Calculations on cubic Laves phase YRh2 with HSE06+D3 yield a V/N of 16.6 A^3/atom. As measured, it has a volume of 17.29 Å³/atom (diffraction).
With r2SCAN+D3, we obtain for Nb2AlC MAX phase an a of 3.089 Å and a length of lattice vector c of 13.893 Å. Measurements on Nb2AlC (P63/mmc) find a = 3.1, c = 13.8 Å (MAX phase).